{"formula": "BaSeO3", "sg": "P2_1/m", "xc": "r2SCAN", "averaged Ba self-IFC [N/m]": 85, "averaged Se self-IFC [N/m]": 583, "averaged O self-IFC [N/m]": 207}
{"formula": "MgTaNbO6", "sg": "P2_12_12", "xc": "r2SCAN", "remark": "without LO-TO splitting", "maximum zone-center phonon frequency (no LO-TO splitting) [cm⁻¹]": 910}
{"formula": "perovskite CaSnO3", "xc": "r2SCAN", "pressure shift rate of the highest-frequency vibrational mode [cm-1/GPa]": 6.0, "mode gamma of the highest-energy phonon": 1.38, "smallest Gruneisen parameter of phonon modes at 50 cm-1 and above": 0.4, "elastic bulk modulus [GPa]": 166, "expt.": "bulk modulus = 166 GPa (powder, ultrasonic interferometry)"}
{"formula": "chalcopyrite AgAlSe2", "xc": "r2SCAN", "remark": "signs depend on the cell's orientation", "r41 (ionic) [pm/V]": -1.06, "r63 (ionic) [pm/V]": -0.89}
{"formula": "La2YScSe6", "sg": "P21/c", "xc": "r²SCAN+rVV10", "averaged La self-IFC [N/m]": 96, "averaged Y self-IFC [N/m]": 139, "averaged Sc self-IFC [N/m]": 121, "averaged Se self-IFC [N/m]": 94}
{"formula": "ZnInGaTeSe3", "sg": "P1", "xc": "r²SCAN and r²SCAN+rVV10", "remark": "signs depend on the cell's orientation", "electronic contribution to the Pockels coefficient r52 [pm/V]": 3.52, "electronic contribution to the Pockels coefficient r41 [pm/V]": 3.49, "electronic contribution to the Pockels coefficient r63 [pm/V]": 3.55, "electronic contribution to the Pockels coefficient r22 [pm/V]": 0.47, "electronic contribution to the Pockels coefficient r43 [pm/V]": 0.35, "electronic contribution to the Pockels coefficient r23 [pm/V]": 0.67}
{"formula": "hexagonal Sb2Te", "xc": "r²SCAN+SOC", "remark": "The undoped crystal's own electrons and holes change the coefficient by 10 μV/K or more up to 10¹⁹ per cm³ at 300 K, up to 10²⁰ at 600 K and up to 10²⁰ at 900 K, and the second set's often at heavier doping and lower temperature too. Those values, of which some even have their sign reversed, hang on the gap, and on giving electrons and holes the same relaxation time. r2SCAN usually makes a gap too narrow", "undoped thermopower at 300 K with ∇T along a [μV/K]": 62, "undoped thermopower at 600 K with ∇T along a [μV/K]": 25, "undoped thermopower at 900 K with ∇T along a [μV/K]": -1, "S_c (undoped, 300 K) [μV/K]": -31, "S_c (undoped, 600 K) [μV/K]": -27, "S_c (undoped, 900 K) [μV/K]": -30}
{"formula": "Y2Cl3", "sg": "C2/m", "case": "at 300 K", "xc": "r²SCAN+rVV10", "frequency at 50% cumulative lattice thermal conductivity for 100 nm grains [cm⁻¹]": 75, "frequency at 90% cumulative lattice thermal conductivity for 100 nm grains [cm⁻¹]": 133}
{"formula": "MnP2O8", "sg": "C2/c", "case": "at 300 K", "xc": "r²SCAN+U", "frequency below which phonons contribute 50% of κ_L [cm⁻¹]": 79, "frequency below which phonons contribute 90% of κ_L [cm⁻¹]": 244}
{"formula": "MgZn2TeO6", "sg": "C2/c", "case": "at 600 K", "xc": "r2SCAN", "lattice contribution to the thermal conductivity along a within one grain of size 100 nm [W/mK]": 1.9, "lattice thermal conductivity along the b axis within a single 100 nm grain [W/mK]": 1.9, "c-axis κ_ph within one 100 nm crystallite [W/mK]": 1.5}
{"formula": "ZnGa2Se4", "sg": "P-42m", "xc": "r2SCAN", "averaged Zn self-IFC [N/m]": 98, "averaged Ga self-IFC [N/m]": 152, "averaged Se self-IFC [N/m]": 132}
{"formula": "SbO(AsO4)", "sg": "P212121", "case": "at 600 K", "xc": "r2SCAN", "median heat-carrier speed in the least thermally conductive direction [km/s]": 2.2, "median heat-carrier lifetime in the least thermally conductive direction [ps]": 6.4}